DFT results

r2SCAN meta-GGA run on monoclinic NbMoAs4 (Cm) finished: lattice parameter along the a axis = 9.216 angstrom, cell length b = 3.377 angstrom, cell parameter along the c axis = 7.775 angstrom, ρ = 7.679 g cm⁻³, mean nearest-neighbor separation = 2.588 angstrom, lattice parameter β (conventional cell) = 119.2 deg
r2SCAN meta-GGA run on monoclinic Pb2SeTe (Pm), -1.5% biaxial strain in the (010) plane finished: first-shell Se bond distance (max.) = 3.209 angstrom, out-of-plane strain normal to (010) = 0.995 %
HSE06 hybrid DFT run on zinc-blende SiC finished: computed energy gap = 2.37 eV [lab value: band gap 2.3 eV (β, sphalerite, 298 K)]
MACE-MPA-0 (machine-learned potential) run on tetragonal GaScN2 (P-4m2) finished: atomic volume = 13.1 Å3/atom
PBE+U run on orthorhombic Li4CuNiO4 (Aea2) finished: heat of formation = -1.56 eV atom⁻¹
GGA-PBE run on monoclinic CsK3Hg4Sb4 (P2/m), +4.5% uniaxial strain along [100] finished: atomic volume = 38.8 Å3/atom
GGA-PBEsol run on ferroelectric orthorhombic HfO2, +2% biaxial strain in the (001) plane finished: first-shell Hf bond distance (max.) = 2.281 angstrom, out-of-plane strain normal to (001) = -1.196 %
SevenNet-l3i5 (machine-learned potential) run on L12 MnNi3 (Pm-3m), -2.25% biaxial strain in the (001) plane finished: atomic volume = 11.1 Å3/atom [lab value: unstrained MnNi3 (Pm-3m): volume 11.60 Å³/atom (diffraction)]
GGA-PBE run on orthorhombic TaHf2C3 (Immm) finished: atomic volume = 12.1 Å3/atom
B3PW91 run on 2H-InAs (remark: doubtful: the run may have ended in a false, metastable or unconverged electronic or spin state) finished: computed energy gap = 0.40 eV [lab value: InAs (wurtzite, P63mc): band gap 0.44 eV (nanostructure, 300 K, polarized photocurrent spectroscopy)]
GFN1-xTB (tight binding) run on cubic CSi7 (P-43m) finished: computed energy gap = 0.00 eV
PET-OMAD-S+D3(BJ) (machine-learned potential) run on hexagonal Zr3Si3N8 (P-6) finished: isotropic shear modulus μ (Hill approximation) = 17.74 GPa, E_Hill = 49.19 GPa, elastic modulus C11 = 78.75 GPa, elastic modulus C12 = 69.94 GPa, elastic modulus C13 = 27.58 GPa, elastic modulus C33 = 286.4 GPa